DFT results

| Crystal | Space group | System | Theory | Result | lab value |
|---|---|---|---|---|---|
| Mg₂GeO₄ | Fddd, orthorhombic | - | HSE06 | mean atomic volume 11.1 Å³/atom | Mg2GeO4 (Fd-3m): volume = 10.01 Å³/atom (diffraction) |
| BaPdIn | P2₁3, cubic | - | PBEsol | mean atomic volume 30.3 Å³/atom | - |
| RhSn | P63/mmc | - | PET-OMAD-S (machine-learned potential) | heat of formation -0.49 eV/atom | - |
| BaPdP(110) | I4₁md, tetragonal | 12.4 Å thin film | rev-vdW-DF2 | calculated bandgap 0.00 eV | - |